Calculated properties

PBEsol gives Au2Ga2Se3S in #42 a formation energy from the elements of -0.1 eV atom⁻¹.
SOGGA gives IrGe in Pnma an average volume per atom of 15 Å³/atom. As measured, it has a volume of 15.37 Å³/atom (diffraction).
HSE06 predicts that NbCrN in #129 has a single-crystal elastic constant C33 of 524.8 GPa, a single-crystal elastic constant C44 of 144.4 GPa, a Voigt-Reuss-Hill Poisson ratio ν_VRH of 0.245, a polycrystalline P-wave velocity of 8.461 km/s, a speed of sound (shear waves, polycrystal) of 4.917 km/s and a Debye temperature (elastic) of 733.0 K.
TM predicts that stumpflite (PtSb) has a density of states within about 0.2 eV of the Fermi energy of 0.449 states/eV per atom and a Fermi-surface average of v_F of 7.509 10⁵ m/s.
HSE06+D3 predicts that In4Ga2Se5S in #156 (2 GPa) has an average volume per atom of 26 Å³/atom.
HSE06 predicts that Pt2Cu3Al5 in P4/mmm (+3.6% uniaxial strain along [110]) has a computed bandgap energy of 0.0 eV.
r2SCAN gives HfTi2Cr2N5 in R3m (+2.4% biaxial strain in the (0001) plane, other dimensions held) a magnetic moment of 0.5 μB per atom.
PBEsol predicts that SrPdZnAs2 in #119 has a density of states within about 0.2 eV of the Fermi energy of 0.442 states/eV per atom.